First-principles data

Task: estimate the PET-OMat-S (machine-learned potential) result for Al<sub>3</sub>NiY<sub>3</sub>Ge<sub>2</sub> in P-62m.
Answer: atomic volume 19 Å3/atom
Experimentally, it has a volume of 19.31 Å³/atom (diffraction).

Task: estimate the BEEF-vdW result for Cs2HgBr in Cmcm.
Answer: atomic volume 56 Å3/atom